Simulation summary

Experimentally, CsMnBr3 (P63/mmc) has a volume of 32.76 Å³/atom (diffraction). PBE+D3 predicts that CsMnBr3 in P63/mmc has a volume per atom of 32.1 Å^3/atom.

Measurements on CuSO4 (Pnma) find a volume of 11.27 Å³/atom (100 K, diffraction). HSE06+D3 predicts that orthorhombic CuSO4 in Pnma has a volume per atom of 11.2 Å^3/atom.

In experiments on Nb5Si3 (I4/mcm), the volume is 15.91 Å³/atom (diffraction). SCAN gives tetragonal Nb5Si3 in I4/mcm a volume per atom of 16.0 Å^3/atom.

Experimentally, CsDyZnTe3 (Cmcm) has a volume of 35.46 Å³/atom (153 K, diffraction). BEEF-vdW predicts that orthorhombic CsDyZnTe3 in Cmcm has a volume per atom of 38.2 Å^3/atom.